Computed values

Al5Rh4Ru [P4/mmm, no. 123] by SevenNet-0 (machine-learned potential) (remark: without LO-TO splitting) → maximum zone-center phonon frequency (no LO-TO splitting) 366 cm⁻¹
C2InO6Rb [R-3, no. 148] by r²SCAN+D3(BJ) (remark: without LO-TO splitting) → maximum zone-center phonon frequency (no LO-TO splitting) 1418 cm⁻¹
HfNb2 [P-6m2, no. 187] by HSE06 (remark: without LO-TO splitting) → maximum zone-center phonon frequency (no LO-TO splitting) 202 cm⁻¹
CN2Ta2V [Ama2, no. 40] by SevenNet-l3i5 (machine-learned potential) (remark: without LO-TO splitting) → maximum zone-center phonon frequency (no LO-TO splitting) 796 cm⁻¹
LiNaS [F-43m, no. 216] by PBEsol (remark: without LO-TO splitting) → maximum zone-center phonon frequency (no LO-TO splitting) 266 cm⁻¹
Br2ClInMg [P4/mmm, no. 123], uniaxially strained by +3% along [110], zero transverse strain by SevenNet-0 (machine-learned potential) (remark: without LO-TO splitting) → maximum zone-center phonon frequency (no LO-TO splitting) 269 cm⁻¹
GeSiSn [Imm2, no. 44] by LDA (remark: without LO-TO splitting) → maximum zone-center phonon frequency (no LO-TO splitting) 432 cm⁻¹
BaVPO6 [P312] by r²SCAN+D3(BJ) (remark: without LO-TO splitting) → maximum zone-center phonon frequency (no LO-TO splitting) 791 cm⁻¹
Ag2Pd3PtS6 [P-3m1, no. 164] by WC (remark: without LO-TO splitting) → maximum zone-center phonon frequency (no LO-TO splitting) 352 cm⁻¹
kesterite CdCu2GeS4 by PBEsol (remark: without LO-TO splitting) → maximum zone-center phonon frequency (no LO-TO splitting) 351 cm⁻¹; vs observed: CdCu2GeS4 (Pmn21): highest zone-centre phonon = 388 cm⁻¹ (powder, 295 K, micro-Raman)
Cd7Sn [Fm-3m] by HSE12 (remark: without LO-TO splitting) → maximum zone-center phonon frequency (no LO-TO splitting) 127 cm⁻¹
CuNiSi2Ta [I-4m2, no. 119] by PBEsol (remark: without LO-TO splitting) → maximum zone-center phonon frequency (no LO-TO splitting) 577 cm⁻¹
CdS2SeZn2 [C222, no. 21], (001)-plane biaxial strain: +1.5%, cell clamped out of plane by PBEsol (remark: without LO-TO splitting) → maximum zone-center phonon frequency (no LO-TO splitting) 298 cm⁻¹
NbSi2TaW2 [Fmm2, no. 42], constrained to the HfTaW2Si2 lattice by HSE06 (remark: without LO-TO splitting) → maximum zone-center phonon frequency (no LO-TO splitting) 454 cm⁻¹
B1 PbS by r²SCAN (remark: without LO-TO splitting) → maximum zone-center phonon frequency (no LO-TO splitting) 41 cm⁻¹; vs observed: highest zone-centre phonon = 65 cm⁻¹ (at 300 K)
AlCo2Ta [P4/mmm, no. 123] by PET-OMAD-S (machine-learned potential) (remark: without LO-TO splitting) → maximum zone-center phonon frequency (no LO-TO splitting) 345 cm⁻¹